formula & symmetry & functional & average volume per atom [A^3/atom] & measured \\
\hline
ordered Cu$_2$Te$_{0.5}$Se$_{2.5}$ & Pmmn & r²SCAN & 21.0 & - \\
Zr$_2$Au$_3$Al$_5$ & Cmc2$_1$ & r2SCAN+rVV10 & 17.5 & - \\
rock-salt yttrium monosulfide & - & r²SCAN & 21.1 & volume = 20.65 Å³/atom (diffraction) \\
calcite-type iron borate & - & r2SCAN+U & 9.0 & volume = 8.95 Å³/atom (diffraction) \\
Y$_3$GaC & Pm$\bar{3}$m & r2SCAN+rVV10 & 22.7 & - \\
Zn$_8$ScTi$_7$F$_{48}$ & R$\bar{3}$ & r2SCAN0 & 13.1 & - \\
GaAlSb2 & I-42d & r²SCAN & 29.1 & - \\
VO2 & C2 & HSE06 & 11.4 & VO2 (P21/c): volume = 9.79 Å³/atom (diffraction) \\
PdAs$_2$O$_6$ (palladium metaarsenate) & P$\bar{3}$1m & HSE06 & 10.5 & - \\
Pb$_2$SnO$_4$ (lead-tin yellow type I) & P4$_2$/mbc & r²SCAN & 17.6 & - \\
BiMnVO$_5$ & P$\bar{1}$ & r2SCAN+U & 14.1 & - \\
defect chalcopyrite mercury indium selenide & - & r2SCAN+rVV10 & 28.6 & volume = 28.00 Å³/atom (diffraction) \\
Hf$_3$Se$_2$ & P6$_3$/mmc & r²SCAN & 20.2 & - \\
double perovskite Sr$_2$AlSbO$_6$ & - & r²SCAN & 11.7 & - \\
Hf$_2$MoIn & Fm$\bar{3}$m & r2SCAN+rVV10 & 19.5 & - \\
L-antimony(III) oxyfluoride & Pnma & r2SCAN+rVV10 & 16.1 & volume = 16.62 Å³/atom (diffraction) \\
Cd(C4H4N2)(SCN)2 & C2/m & r2SCAN+D4 & 13.8 & - \\
ordered SrGa$_{1.5}$Al$_{0.5}$ & P$\bar{6}$m2 & r²SCAN & 26.2 & - \\
wurtzite CdSe & P63mc & r2SCAN+rVV10 & 28.4 & volume = 28.05 Å³/atom (diffraction) \\
Fe$_3$Al$_2$Si$_4$ & Cmcm & r2SCANh & 12.0 & volume = 12.81 Å³/atom (293 K, diffraction) \\
Ga4As2O9 & Pbam & r²SCAN & 12.3 & - \\
PbGa$_8$Si$_7$O$_{28}$ & P1 & r²SCAN & 11.4 & - \\
CdGeN2 & Pna21 & r²SCAN & 13.2 & - \\
RhHf$_7$O$_{16}$ & P1 & r²SCAN & 11.2 & - \\
Y$_2$Rh$_2$In & Immm & r²SCAN & 21.3 & - \\
Ag$_2$SiTe$_2$Se & Cmc2$_1$ & r²SCAN & 28.4 & - \\
Ti$_3$NbIr$_2$ & P4/mmm & r²SCAN & 15.6 & - \\
CaO$_3$ & Aea2 & HSE06 & 12.2 & - \\
NiIrSi & F-43m & r²SCAN & 13.4 & - \\
CaGeSe$_2$ & P4/mmm & r2SCAN+rVV10 & 24.0 & - \\
Mg$_4$ZnAl$_3$Cr$_4$S$_{16}$ & P2/m & HSE06 & 18.9 & - \\
Na$_2$CaP$_2$O$_7$ (sodium calcium pyrophosphate) & P$\bar{1}$ & r²SCAN & 13.1 & volume = 12.85 Å³/atom (293 K, diffraction) \\